Calculated properties

According to HSE06 hybrid DFT, Ti<sub>3</sub>Co<sub>2</sub>Al<sub>3</sub> (P-62m) has an atomic volume of 14 Å³ per atom.

At the DFT (PBEsol) level, Na<sub>2</sub>SiSe<sub>3</sub> (Cmc2<sub>1</sub>) shows an orientationally averaged effective hole mass (harmonic average) of 0.985 m_0, a G<sub>H</sub> of 8.36 GPa, a Hill-averaged Young's modulus of 22.57 GPa, a Poisson's ratio ν<sub>H</sub> in the Hill approximation of 0.350 and a polycrystalline longitudinal sound velocity of 3.401 km/s.

At the MACE-MPA-0 (machine-learned potential) level, Ge<sub>2</sub>Sb<sub>2</sub>Te<sub>3</sub>S<sub>2</sub> (Cm) shows a formation energy from the elements of -0.1 eV/atom.

At the HSE06 hybrid DFT level, In2AlP2As (Cm) shows a calculated smallest valence-to-conduction band gap at the same k-point of 1.734 eV and an orientationally averaged effective hole mass (harmonic average) of 0.230 m_0.

At the LAK level, Mg<sub>6</sub>SnO<sub>8</sub> (Fm-3m) (+1.5% biaxial strain parallel to (001), zero out-of-plane strain) (remark: doubtful) shows an orientationally averaged effective hole mass (harmonic average) of 1.624 m_0.

At the HSE06 hybrid DFT level, orthorhombic AgCNS (under biaxial strain of +1% in the (001) plane) shows a calculated bandgap of 3.6 eV. In the lab, AgCNS (C2/c) shows a band gap of 3.4 eV (powder, nanostructure, diffuse reflectance).

At the PBEsol+D3(BJ) level, C<sub>22</sub>H<sub>18</sub>O<sub>2</sub> (P-1) (pressurized to 2 GPa) (remark: doubtful) shows an electron band mass of 5.00 m_0.

At the r2SCAN meta-GGA level, ε1-copper germanide (ε = +2.4% along [010], all other strain components zero) shows a calculated bandgap of 0.0 eV.